DFT results

K2Be2AsP (P-6m2), (11-20) surface, 7.6 Å film; PBE+D3(BJ) (remark: doubtful: it includes the strain energy of another functional's geometry); E_surf: 0.77 J m-2
ZnO, (10-10) face, 11.2 Å thick film; HSE06@PBE; EA: 4.77 eV; vs experiment: electron affinity = 4.6 eV ((10-10) face)
NiCuAl2 (P4/mmm), (110) surface, 8.2 Å film; DFT-PBEsol; average nearest-neighbor distance ⟨d_NN⟩: 2.462 Å; distance between the top and bottom atomic planes of the slab: 6.319 Å; shortest interatomic distance: 2.384 Å
BiSbS3 (Cm, No. 8), sheet, layer count 2; PBE+D3(BJ); cleaving energy: 0.35 J m-2
SiGe3S4Se4 (P1, No. 1), neutral sulfur vacancy defect (Vac_S) (site 4 of 4), 36-atom host supercell, chemical potentials taken from the elemental phases; PET-OMat-S (machine-learned potential); ΔE_f: 1.25 eV
NiTeSe (P3m1, No. 156), (11-20) face, 5.5 Å thick film; r²SCAN+rVV10; DOS near E_F (about ±0.2 eV): 0.636 states/eV per atom
CoB (Pnma), (100) surface, 10.2 Å film; DFT-PBE (remark: doubtful); DOS near E_F (about ±0.2 eV): 0.562 states/eV per atom
CoSi2, (110) film, ca. 9 Å thick, outermost silicon exchanged for titanium; DFT-PBE; net magnetization: 0.00 μB/atom
BiSeI (Pnma, No. 62), (010) face, 6.3 Å thick film; DFT-PBE; E_surf: 0.29 J m-2
NiAs-type CrSb (P63/mmc), (11-20) surface, 6.0 Å film; DFT-PBE; average nearest-neighbor distance ⟨d_NN⟩: 2.697 Å; distance between the top and bottom atomic planes of the slab: 4.007 Å; shortest interatomic distance: 2.691 Å
CaBe2Ge2-type Ni2LaAs2; DFT-PBEsol; formation energy: -0.89 eV atom⁻¹
clausthalite (PbSe), (001) face, 18.3 Å thick film; HSE03; EA: 3.57 eV; vs experiment: PbSe (Fm-3m): electron affinity = 4.2 eV